According to r2SCAN meta-GGA, MgCaSi (P4/nmm, no. 129) has a bulk modulus of 52 GPa. According to r2SCAN meta-GGA, Sc2In4O9 (P-3c1) has a formation energy of -2.5 eV per atom. According to r2SCAN meta-GGA, KLiTe (P4/nmm) has a volume of 30 Å³ per atom. Experimentally, it has a volume of 30.12 Å³/atom (diffraction). According to r2SCAN meta-GGA, Mo4FeSr5O15 (C2/m, no. 12) (remark: the magnetic order is undecided) has a largest atomic moment of 3.73 μB, a magnetisation of 0.00 T, a size of the spin polarisation at Fermi level of 0.00 % and a lead of parallel spins over the best other order of -32 meV per magnetic atom. According to r2SCAN+rVV10, MgGa2SiAs4 (I-42m) has a bulk modulus of 71 GPa. According to r2SCAN meta-GGA, MnCu4S4 (P-43m, no. 215) has a mean voltage with Li down to 0.05 V of 1.47 V, a capacity for Li down to 0.05 V of 597 mAh/g and a change of volume with Li down to 0.05 V of 78 %. According to r2SCAN meta-GGA, 6H-A phase of NiBa3Sb2O9(10-10) surface has a surface energy of 0.9 J/m². According to r2SCAN meta-GGA, α-AlF3(01-12) surface (R-3c, no. 167) has an ionization potential of 10.0 eV. At the r2SCAN meta-GGA level, HfNi2Si (Fm-3m, no. 225) shows a formation energy of -0.6 eV per atom. At the r2SCAN+U level, VAgTeO6 (P-31c, no. 163) shows a bulk modulus of 86 GPa. According to the RPA on the volume (on r2SCAN's orbitals), SnLa2Te (I41/amd, no. 141) has a volume by the RPA of 34.04 Å³ per atom. At the r2SCAN meta-GGA level, Bi2SiO5 (Cmc21) shows an electronic permittivity by r2SCAN of 4.55. According to r2SCAN meta-GGA, Sr4RhSbO8 (Cmmm) (no spin) has a volume of 14 Å³ per atom. According to r2SCAN+U, orthorhombic perovskite CrScO3 has a volume of 10 Å³ per atom. According to r2SCAN meta-GGA, FeB-type ZrSi has a bulk modulus of 149 GPa. According to r2SCAN+rVV10, SnZnLi2Te4 (I-4, no. 82) has a shear modulus of 13 GPa and a Young's modulus of 33 GPa. At the r2SCAN meta-GGA level, BeCaO2(11-22) surface (P3121, no. 152) shows a surface energy of 1.5 J/m². At the r2SCAN+U level, FeCuPb2Ca2O6 (Pnc2, no. 30) shows a net magnetic moment of 0.0 μB per atom. According to r2SCAN meta-GGA, CoLa8BaSi6O26 (P3, no. 143) has a shear modulus of 47 GPa and a Young's modulus of 124 GPa. According to r2SCAN+DMFT at 600 K with a fixed double counting, paramagnetic, RuInO4 (P2/c, no. 13) (double counting: fixed, bands: r2scan, kelvin: 600) has a paramagnet's gap by DMFT of 0.0 eV, a lasting local moment by DMFT of 1.76 μB and an instantaneous local moment by DMFT of 2.26 μB. At the r2SCAN meta-GGA level, Ti3SiO (Cmcm) shows a density of 4.81 g/cm³, an energy above competing phases of -15 meV/atom, a cohesive energy of 5.91 eV/atom and a states at Fermi level of 0.38 per eV per atom. According to r2SCAN meta-GGA, SnTh2C2 (C2/c, no. 15) has a volume of 22 Å³ per atom. According to HSE06 hybrid DFT, BaAs2P (C2) has a calculated band gap of 1.0 eV. According to r2SCAN meta-GGA, Ca4As2S(001) surface (I-42d, no. 122) (remark: perhaps lowered by a distortion) has a surface energy of 0.8 J/m².